The (101) face of BaPt4As6 (C2/c, monoclinic) was studied in r2SCAN (remark: may be polar), where its surface energy σ equals 1.22 J/m^2.
Within r2SCAN, V2AlN (P6_3/mmc, hexagonal) is found to have a shear modulus of 134 GPa and a modulus of elasticity of 318 GPa.
TiNbC2 (I4_1/amd, tetragonal) was studied in r2SCAN, where its α_V/3 at room temperature (r2SCAN, full QHA) equals 6.1 10⁻⁶/K and its fraction of the positive contribution to thermal expansion canceled by modes with negative Grüneisen parameters at room temperature (r2SCAN) equals 0.00 %.
Within HSE06, Ag8ZrTe6 (R-3, rhombohedral) is found to have a calculated minimum direct band gap of 0.48 eV and a calculated E_g (with SOC) of 0.22 eV.
Ca3PbV12O32 (C2/m, monoclinic) was studied in HSE06, where its E_form equals -2.55 eV atom⁻¹.
Within r2SCAN, AgGe63 (P-43m, cubic) is found to have a V/N of 22.9 A^3/atom.
Within r²SCAN+rVV10, the V_Se^0 defect in Sc4Bi3Se (Cmmm, orthorhombic) is found to have a change in net magnetic moment per vacancy of 0.00 μB.
Within r2SCAN, CaCuAs (P6_3/mmc, hexagonal) (remark: −0.59 eV on another face) is found to have an E_ad of H using r²SCAN of -0.88 eV.
The (111) surface of CaAu2Si (P21/c) was studied in r2SCAN (remark: perhaps lowered by a distortion), where its surface energy σ equals 0.79 J/m^2.
Within HSE06, Ca3Ga3N5 (P-1, triclinic) is found to have a calculated electronic band gap of 2.91 eV.
Within r2SCAN, Sc2Ni2Ge (C2/c) is found to have a total magnetic moment per atom of 0.00 Bohr magnetons per atom.
The (001) surface of ZrSnSe4 (P2/m) was studied in r²SCAN+rVV10, where its WF equals 6.16 eV.
Within r2SCAN, Hf2MoPd (Fm-3m, cubic) is found to have a V/N of 17.8 A^3/atom.
orthorhombic zinc monoarsenide was studied in HSE06, where its calculated minimum direct band gap equals 1.39 eV and its calculated E_g (with SOC) equals 0.90 eV. Measurements on ZnAs (Pbca) find a band gap of 0.9 eV (diffuse reflectance).
Au8Ga (I4/mmm, tetragonal) was studied in r2SCAN, where its V/N equals 17.4 A^3/atom.
Within r2SCAN, the (10-10) surface of BaCu2GeS4 (P3121) is found to have a surface energy σ of 0.57 J/m^2.
RaZrO3 (Pm-3m, cubic) was studied in HSE06, where its E_form equals -3.33 eV atom⁻¹.
Within r2SCAN, LaScNi2Si2 (P-3m1, trigonal) is found to have a mean energy for a set of vacant lattice sites of 2.07 eV.
Within r2SCAN, CaYAl4 (F-43m) is found to have a majority-minus-minority spin polarisation of the current of 0.00 %, a minimum plasma frequency over all directions of 4.34 eV, a largest principal value of the plasma frequency tensor of 4.34 eV, a resistivity–mean free path product of 15.6 10⁻¹⁶ Ω m², a best-axis resistivity scaling figure of merit ρ_0 × λ of 15.6 10⁻¹⁶ Ω m² and a resistivity × electron MFP, worst axis of 15.6 10⁻¹⁶ Ω m².
The (01-12) surface of CaCN2 (R-3m) was studied in r2SCAN, where its surface energy σ equals 0.49 J/m^2.
Within r2SCAN, nickel arsenic sulfide (P2_13, cubic) (remark: the magnetic order is undecided) is found to have a site magnetic moment (max.) of 0.17 μB, a saturation magnetisation μ_0M_s of 0.05 T, an abs(P(E_F)) of 39 % and an energy gain of the FM state over the most stable alternative spin configuration of 1 meV per magnetic atom.
The (0001) surface of Al2S3 (R-3m) was studied in r²SCAN+rVV10, where its surface energy σ equals 0.14 J/m^2.
Within r2SCAN, Zn16TaSi15O48 (P1) (remark: the magnetic order is undecided) is found to have a total magnetic moment per atom of 0.01 Bohr magnetons per atom.
La5Te4I (R-3m, rhombohedral) was studied in r2SCAN, where its average surface energy of the equilibrium crystal shape equals 0.44 J/m^2, its flatness of the equilibrium crystal habit equals 1.347, its equilibrium crystal shape (ECS) elongation equals 1, its sphericity (Wulff construction) equals 0.85 and its E_f of a 5 nm nanoparticle equals -1.559 eV atom⁻¹.